* rock-salt scandium mononitride (space group Fm-3m), ε_[001] = +1%, uniaxial: WC calculated energy band gap 0.00 eV [measured: unstrained ScN (rock salt, Fm-3m): band gap = 1.2 eV (ARPES)]
* BiSbSTe2 (space group R3m): LDA calculated energy band gap 0.15 eV
* Ge3Si3N8 (space group R-3m), +3.6% uniaxial strain along [1-100]: PBE calculated energy band gap 1.39 eV
* LaScO3 (lanthanum scandium oxide) (space group P3m1), 4.5 GPa: GW (G0W0 from PBE) calculated energy band gap 5.44 eV [measured: LaScO3 (Pnma) at ambient pressure: band gap = 6.0 eV (onset of optical conductivity)]
* BiPbSbSe4 (space group R3m): B3PW91 (remark: doubtful: the step to a band edge, which was taken from another method's bands, may not hold here) calculated energy band gap 0.37 eV
* ZrBa2Te4 (space group I4/mmm), biaxially strained by -2.4% in the (001) plane: PBE calculated energy band gap 0.00 eV
* AlCuNBr (space group R3m): LDA calculated energy band gap 0.00 eV
* zinc-blende cadmium(II) selenide (space group F-43m): LDA calculated energy band gap 0.37 eV [measured: band gap = 1.7 eV (zincblende, 300 K)]
* Ba2AlTaO6 (space group P4/mmm): PBEsol calculated energy band gap 0.88 eV
* cubic aluminium nitride (space group F-43m): GW (G0W0 from PBE) calculated energy band gap 4.64 eV [measured: band gap = 5.34 eV (zincblende)]
* cubic strontium cobaltate, biaxially strained by +2% in the (111) plane: PBEsol calculated energy band gap 0.00 eV
* PtKRbI6 (space group F-43m), +1.5% [111] uniaxial strain, lateral dimensions fixed: PBEsol calculated energy band gap 0.24 eV